DFT results

Formula; Symmetry; System; Functional; Mean atomic volume [Å³ per atom]; measured
Co3Au3Sn2; R-3m, No. 166; -; r²SCAN; 17; -
SiGe7; Amm2, No. 38; -; PET-MAD-S 1.6 (machine-learned potential); 24; -
PtTe; P63/mmc, No. 194; -; PBEsol; 21; volume 19.93 Å³/atom (diffraction)
Hf4ZrNbN6; P3m1, No. 156; -; PBE; 12; -
In3B5As8; Pm; -; PET-MAD-S 1.6 (machine-learned potential); 20; -
face-centered cubic palladium; -; -; r²SCAN; 15; volume 14.71 Å³/atom (diffraction)
titanium monosilicide (TiSi); Cmmm, No. 65; -; AM05; 14; -
SnGeSi2O8; Pmmm, No. 47; (001) plane strained biaxially by +3%; PET-MAD-S 1.6 (machine-learned potential); 10; -
NaAgSc2Te4; P4/mmm, No. 123; -; r²SCAN; 27; -
cerussite (lead carbonate); Pnma, No. 62; (001) plane strained biaxially by +1%; MACE-MPA-0 (machine-learned potential); 14; unstrained PbCO3 (Pnma): volume 13.50 Å³/atom (diffraction)
HfZrS2Se2; Cm, No. 8; +0.75% strain applied along the [001] axis; PET-MAD-S 1.6+D3(BJ) (machine-learned potential); 24; -
SnSi2O6; C2, No. 5; (001) plane strained biaxially by -0.8%; PBE; 15; -
NbMo2WSe8; Pmm2; -; r2SCAN+D3(BJ); 21; -
trigonal iridium ditelluride; -; (0001) plane strained biaxially by +1%; PBE+D3(BJ); 24; unstrained IrTe2 (C2): volume 23.77 Å³/atom (100 K, diffraction)
Sr2HfSnO6; P4/mmm, No. 123; -; PBE; 14; -
Cu2ZnHfSe4; I-42m, No. 121; -; PBE; 24; -